Compound, Symmetry, experimental value, Method, Remark, Atomic volume [Å3/atom]
ZnCuAl4O8, F-43m, -, DFT (PBEsol), -, 9
SrCO3, Ama2, SrCO3 (Pnma): volume 12.84 Å³/atom (diffraction), DFT (PBEsol), -, 14
MoWS4, P-6m2, -, rev-vdW-DF2, -, 18
SrCaSeS3, Aem2, -, DFT (r2SCAN), -, 23
Y2Mg3Ge2, P-1, -, DFT (r2SCAN), -, 23
In4SeS3, P1, -, SevenNet-0+D3(BJ) (machine-learned potential), doubtful: it relaxed to a cell whose proportions differ from the given one's by over 8%, 24
Cd4S3Se, C2/m, -, DFT (PBEsol), -, 20
LaCe3Pt16In4, P-43m, -, r2SCAN+rVV10, -, 18
MgLa2IrRh2Ga4, I2_12_12_1, -, DFT (PBEsol), -, 19
NaLiRa2Ag2As4, C222, -, SCAN+rVV10, -, 24
SrZn2Sb2O8, P-3, -, hybrid DFT (HSE06), -, 17
B4P3As, P3m1, -, hybrid DFT (HSE06), -, 12
Mg2Sc3Ag, P4/mmm, -, OFR2, -, 22
MnCO3, P2/c, "MnCO3 (R-3c): volume 10.29 Å³/atom (295 K, diffraction)", DFT (r2SCAN), not the ground state, 11
Zn3Tl2Se6, R3, -, WC, -, 26
Rb2CdCl2Br2, I4/mmm, -, PET-OMAD-S+D3(BJ) (machine-learned potential), -, 31
W4NbMoGe4Si8, Amm2, -, rSCAN, -, 14
YGa, Cmcm, volume 23.79 Å³/atom (diffraction), hybrid DFT (HSE06), -, 24
InSnSb, F-43m, -, DFT (PBEsol), -, 31
HfCrP, Pnma, -, DFT (PBEsol), -, 14
Sc3WHf3N8, R-3m, -, DFT (r2SCAN), -, 12
CoAgCu5, R3m, -, DFT (r2SCAN), -, 12
Ga5P3As2, Imm2, -, DFT (PBEsol), -, 21
Sc4Sn2N, I4/mmm, -, DFT (r2SCAN), -, 20